With DFT (PBEsol), we obtain for BaSmIr (space group Pbcm) an average volume per atom of 29.6 Å^3/atom.

Calculations on Ti$_5$ZnSb$_3$ (space group P6$_3$/mcm) with r2SCAN meta-GGA yield an average volume per atom of 17.7 Å^3/atom.

With r²SCAN+rVV10, we obtain for KPb2Br5 (space group I4/mcm) an average volume per atom of 30.8 Å^3/atom.

With r2SCAN meta-GGA, we obtain for NbBeB (space group Pmma) an average volume per atom of 10.1 Å^3/atom.

Calculations on InF3 (space group R-3c) with r2SCAN meta-GGA yield an average volume per atom of 14.8 Å^3/atom. When it is measured, the volume is 15.19 Å³/atom (diffraction).

Calculations on SrLaCuFeO$_5$ (space group Pmm2) with r²SCAN+U yield an average volume per atom of 12.9 Å^3/atom.

Calculations on rocksalt barium monotelluride with r2SCAN meta-GGA yield an average volume per atom of 44.1 Å^3/atom. As measured, it has a volume of 42.62 Å³/atom (diffraction).

Calculations on NaBa$_2$O (space group Cmme) with DFT (PBE) yield an average volume per atom of 44.5 Å^3/atom.

Calculations on Lu$_2$SbS$_3$Br$_3$ (space group P2$_1$/m) with r²SCAN+D4 yield an average volume per atom of 28.8 Å^3/atom.

With DFT (PBE), we obtain for NpPdAuGe2 (space group I-4m2) an average volume per atom of 19.5 Å^3/atom.

With r2SCAN meta-GGA, we obtain for BaMgGe (space group P4/nmm) an average volume per atom of 28.8 Å^3/atom. Measurements on BaMgGe (P4/nmm) find a volume of 28.42 Å³/atom (diffraction).

Calculations on Ac$_2$CoMnO$_6$ (space group P6$_3$mc) with r²SCAN+U yield an average volume per atom of 12.5 Å^3/atom.

With LAK, we obtain for KZn4P3 (space group R-3m) an average volume per atom of 20.6 Å^3/atom. In the lab, KZn4P3 (R-3m) shows a volume of 20.19 Å³/atom (200 K, diffraction).

With r2SCAN meta-GGA, we obtain for Y$_4$Ir$_7$Ga$_6$ (space group Im-3m) (spin-restricted) an average volume per atom of 17.2 Å^3/atom.

With DFT (PBE), we obtain for zincblende muriate of potash an average volume per atom of 44.2 Å^3/atom. In experiments on KCl (Fm-3m), the volume is 31.15 Å³/atom (diffraction).

With r2SCAN meta-GGA, we obtain for Cu$_2$TiTe$_3$ (space group Imm2) an average volume per atom of 27.2 Å^3/atom. In the lab, Cu2TiTe3 (C2/m) shows a volume of 23.34 Å³/atom (diffraction).